Simulation summary

CuAu-ordered GaAlN$_{2}$ (P$\bar{4}$m2), +1.5% uniaxial strain along [001] by HSE06@PBE -> theoretical energy gap 3.88 eV
Ta$_{3}$TiC$_{4}$ (tantalum titanium carbide) (Pmmm) by DFT-LDA -> theoretical energy gap 0.00 eV
TiMo3S4Se4 (Pmm2), +3% biaxial strain in the (010) plane by rev-vdW-DF2 -> theoretical energy gap 0.00 eV
Zr$_{3}$Si$_{3}$N$_{8}$ (P$\bar{6}$), +1.6% biaxial strain in the (0001) plane, other dimensions held by HSE06@PBE -> theoretical energy gap 3.33 eV
RbLuS$_{2}$ (rubidium lutetium sulfide) (R$\bar{3}$m), on the lattice of CsLuS2 by HSE06@PBE -> theoretical energy gap 3.43 eV; vs lab value: RbLuS2 (R-3m): optical gap = 4.0 eV (at room temperature, from photoluminescence excitation spectra, on an Eu-doped single crystal)
Ru$_{3}$Co$_{2}$Al$_{5}$ intermetallic (P2/m) by r2SCAN+rVV10 -> theoretical energy gap 0.00 eV
rock-salt NaCl (Fm-3m) by PBE+D3 -> theoretical energy gap 5.10 eV; vs lab value: band gap = 8.97 eV
ScSbTe$_{3}$ (P3m1) by r2SCAN+D3(BJ) -> theoretical energy gap 0.89 eV
CO$_{2}$ (P6$_{2}$22) by PW91 -> theoretical energy gap 5.89 eV
TiSiC$_{2}$ (P3m1), -3% uniaxial strain along [0001], other dimensions held by HSE -> theoretical energy gap 2.07 eV
BC$_{2}$N (P222$_{1}$), at 4 GPa by GW (G₀W₀@PBE) -> theoretical energy gap 3.55 eV; vs lab value: BC2N (phase not stated) at ambient pressure: band gap = 2.1 eV (indirect, high-resolution EELS)
Pb$_{2}$SnTiO$_{6}$ (lead tin titanium oxide) (P4mm), -1.5% biaxial strain in the (001) plane by GGA-PBEsol -> theoretical energy gap 2.14 eV
Sn$_{3}$PbS$_{4}$ (tin lead sulfide) (Pm$\bar{3}$m), on the lattice of Sn3PbSe4 by GGA-PBEsol -> theoretical energy gap 0.00 eV
1T-ZrSe2 (P-3m1) by HSEsol -> theoretical energy gap 0.91 eV; vs lab value: band gap = 1.2 eV
Cu$_{2}$In$_{5}$ intermetallic (I4/mmm), at 8 GPa by GGA-PBEsol -> theoretical energy gap 0.00 eV
PtPdSe$_{4}$ (platinum palladium selenide) (P2$_{1}$/c), +1% uniaxial strain along [001] by HSEsol -> theoretical energy gap 0.68 eV
BaPbTi$_{2}$O$_{6}$ (barium lead titanium oxide) (P4/mmm) by HSE -> theoretical energy gap 3.12 eV
zincblende AlP (F$\bar{4}$3m), +2.4% uniaxial strain along [110] by GW (G₀W₀@PBE) -> theoretical energy gap 2.20 eV; vs lab value: unstrained AlP (zincblende, F-43m): band gap = 2.45 eV (298 K, indirect)
wurtzite SiC, -2% biaxial strain in the (11-20) plane by revPBE -> theoretical energy gap 2.29 eV; vs lab value: unstrained SiC (2H, P63mc): band gap = 3.2 eV
SrAl2HfO6 (Imm2), -4.5% uniaxial strain along [100] by DFT-LDA -> theoretical energy gap 3.97 eV
Co3Pt2Cu3Al8 (Pmm2), +1.2% biaxial strain in the (001) plane by GGA-PBEsol -> theoretical energy gap 0.00 eV
alpha-cristobalite GeO$_{2}$ by PW91 -> theoretical energy gap 3.48 eV; vs lab value: GeO2 (amorphous): optical gap = 5.63 eV
PbO, sheet by HSE -> theoretical energy gap 3.66 eV
K$_{2}$AgSbBr$_{6}$ (Fm$\bar{3}$m), at 3 GPa by HSE06@PBE -> theoretical energy gap 1.30 eV